Calculations on orthorhombic Re3Fe3Pt2 (Amm2, No. 38) (uniaxial strain ∥ [001]: -4.5%) with DFT-PBEsol yield a lattice parameter a of 4.263 angstrom, a lattice parameter b of 5.506 angstrom, a c of 8.828 angstrom, a mass density of 17.89 g/cm3, an avg. NN distance rNN of 2.502 angstrom and a minimum first-shell distance around Pt of 2.535 angstrom.

Calculations on orthorhombic Ti2PdAu (Pmm2, No. 25) with DFT-PBEsol yield a lattice parameter a of 2.758 angstrom, a lattice parameter b of 4.617 angstrom, a c of 4.901 angstrom, a mass density of 10.62 g/cm3 and an avg. NN distance rNN of 2.757 angstrom.

As measured, CsSnBr3 (Pm-3m) has a = 5.804 Å (powder, 300 K). Calculations on cubic CsSnBr3 with DFT-PBE yield a lattice parameter a of 5.910 angstrom, a mass density of 3.951 g/cm3 and an avg. NN distance rNN of 3.200 angstrom.

With DFT-r2SCAN, we obtain for orthorhombic W2IrPt (Pmm2, No. 25) a lattice parameter a of 2.759 angstrom, a lattice parameter b of 4.471 angstrom, a c of 4.896 angstrom, a mass density of 20.76 g/cm3 and an avg. NN distance rNN of 2.742 angstrom.

As measured, unstrained B (phase not stated) has a density of 2.34 g/cm³ (298 K). As measured, unstrained B (α-rhombohedral, R-3m) has a = 4.91, c = 12.57 Å. With DFT-PBEsol, we obtain for alpha-rhombohedral B (uniaxial strain ∥ [1-100]: -1.5%) a lattice parameter a of 4.829 angstrom, a c of 12.52 angstrom, a mass density of 2.533 g/cm3, an avg. NN distance rNN of 1.716 angstrom, a minimum first-shell distance around B of 1.665 angstrom and a largest B–ligand distance in the first coordination shell of 2.012 angstrom.

Calculations on orthorhombic Ni3Cu3Sn2 (Pmm2, No. 25) (ε_biax = +3% in the (100) plane) with DFT-r2SCAN yield a lattice parameter a of 4.154 angstrom, a lattice parameter b of 5.538 angstrom, a c of 4.747 angstrom, a mass density of 9.188 g/cm3, an avg. NN distance rNN of 2.580 angstrom and a minimum first-shell distance around Ni of 2.560 angstrom.

Calculations on Pb6S3Se2Te (P2/m) with DFT-PBEsol yield a lattice parameter a of 7.426 angstrom, a lattice parameter b of 4.289 angstrom, a c of 10.51 angstrom, a mass density of 8.064 g/cm3, an avg. NN distance rNN of 3.010 angstrom and an angle between the a and c axes of the conventional cell of 90.04 °.

Calculations on monoclinic SnZnO2 (P2_1/m, No. 11) with rVV10 yield a lattice parameter a of 4.914 angstrom, a lattice parameter b of 3.584 angstrom, a c of 7.458 angstrom, a mass density of 5.585 g/cm3, an avg. NN distance rNN of 2.051 angstrom and an angle between the a and c axes of the conventional cell of 102.0 °.

With DFT-PBE, we obtain for tetragonal NiCu2 (I4/mmm, No. 139) (ε_biax = -0.8% in the (001) plane) a lattice parameter a of 2.518 angstrom, a c of 10.87 angstrom, a mass density of 8.949 g/cm3, an avg. NN distance rNN of 2.518 angstrom, a minimum first-shell distance around Ni of 2.518 angstrom and a largest Ni–ligand distance in the first coordination shell of 2.522 angstrom.

Calculations on BiSb3Se2Te4 (R3m) (+2% biaxial strain in the (0001) plane) with PBE+D3(BJ) yield a lattice parameter a of 4.302 angstrom, a c of 57.36 angstrom, a mass density of 6.732 g/cm3, an avg. NN distance rNN of 3.004 angstrom, a minimum first-shell distance around Bi of 3.050 angstrom and a largest Bi–ligand distance in the first coordination shell of 3.101 angstrom.

Calculations on tetragonal Ca2LaCP (P4mm, No. 99) (P = 2 GPa) with DFT-r2SCAN yield a lattice parameter a of 4.571 angstrom, a c of 5.892 angstrom, a mass density of 3.534 g/cm3, an avg. NN distance rNN of 2.466 angstrom, a minimum first-shell distance around La of 2.237 angstrom and a largest La–ligand distance in the first coordination shell of 2.237 angstrom.

Calculations on monoclinic HfMoO5 (Pm, No. 6) (P = 2.5 GPa) with DFT-PBE yield a lattice parameter a of 6.476 angstrom, a lattice parameter b of 3.750 angstrom, a c of 7.621 angstrom, a mass density of 6.362 g/cm3 and an avg. NN distance rNN of 1.879 angstrom.